Compound	Space group	System	Method	Remark	Highest-frequency Γ mode without LO–TO splitting [cm⁻¹]	experimental value
Y5NiTe4	I4/m, tetragonal	-	PBEsol	without LO-TO splitting	189	-
CoPt7	Fm-3m, cubic	-	PBEsol	without LO-TO splitting	211	-
CdZrN2	I41/amd	-	BEEF-vdW	without LO-TO splitting	490	-
C2N2S3	Pnma, orthorhombic	with the lattice vectors of C2N2Se3	rVV10	without LO-TO splitting	2114	-
Sr2Sc2O5	P4/mmm, tetragonal	-	PBEsol	without LO-TO splitting	773	-
Ga2AlN2P	Imm2	-	PET-MAD-S 1.6 (machine-learned potential)	without LO-TO splitting	664	-
TaNiCu2	Pmmn	-	SevenNet-l3i5 (machine-learned potential)	without LO-TO splitting	220	-
Na2UBr6	Fm-3m, cubic	-	PET-OMat-S (machine-learned potential)	without LO-TO splitting	188	-
RbNbCl6	C2/m, monoclinic	-	PET-OMat-S (machine-learned potential)	without LO-TO splitting	348	-
MnFeCo2Pd4	Pmm2, orthorhombic	-	SevenNet-0 (machine-learned potential)	without LO-TO splitting	221	-
KMg3CdP3	Pmm2	-	PBEsol	without LO-TO splitting	355	-
SrLaAgSTe2	Cmcm	-	PET-OMAD-S (machine-learned potential)	without LO-TO splitting	246	-
K2PdZn2Cl8	C2/m, monoclinic	-	PET-OMat-S (machine-learned potential)	without LO-TO splitting	359	-
Hf2ZrN2	R3m	-	PET-OMat-S (machine-learned potential)	without LO-TO splitting	486	-
In2Si	Fm-3m	-	WC	without LO-TO splitting	179	-
Cu2HgGeS2Te2	C2	-	PET-OMat-S (machine-learned potential)	without LO-TO splitting	311	-
Ga2SeS	P-6m2	-	r2SCAN+D3(BJ)	without LO-TO splitting	353	GaSe0.5S0.5 (alloy, layered hexagonal, P63/mmc): highest zone-centre phonon 340 cm⁻¹ (Raman spectroscopy)
Pb2Hg2ZnTe5	I-4m2, tetragonal	-	AM05	without LO-TO splitting	166	-
Nb3Hf3GeSi2	P-62m, hexagonal	-	PET-OMat-S (machine-learned potential)	without LO-TO splitting	369	-
AuS2TaO7	Cmcm	-	MACE-MPA-0+D3(BJ) (machine-learned potential)	without LO-TO splitting	962	-
Ta5V3N8	Amm2, orthorhombic	-	MACE-MPA-0 (machine-learned potential)	without LO-TO splitting	672	-
Co7Al	Fm-3m, cubic	-	MEAM (force field)	without LO-TO splitting	311	-
RbCaLuF6	P-6, hexagonal	-	r²SCAN	without LO-TO splitting	430	-
Na2ZrF6	P-31m	-	PBEsol	without LO-TO splitting	571	-
BaHgSi	P63/mmc, hexagonal	-	PBEsol	without LO-TO splitting	245	-
RbBeAs	P63/mmc, hexagonal	-	PET-OMAD-S (machine-learned potential)	without LO-TO splitting	525	-
LiGeP	R3m, rhombohedral	-	PET-OMat-S (machine-learned potential)	without LO-TO splitting	365	-
Cu4SnPbS4Se2	Cm	-	PET-MAD-S 1.6 (machine-learned potential)	without LO-TO splitting	311	-
WTa2Al8	C2/m, monoclinic	-	PET-MAD-S 1.6 (machine-learned potential)	without LO-TO splitting	378	-
SrCuSe2	P4/mmm, tetragonal	-	SevenNet-0 (machine-learned potential)	without LO-TO splitting	151	-
Ni4Cu5	I4/mmm	-	PBEsol	without LO-TO splitting	267	-
OsO2F4	P61	-	rVV10	without LO-TO splitting	959	-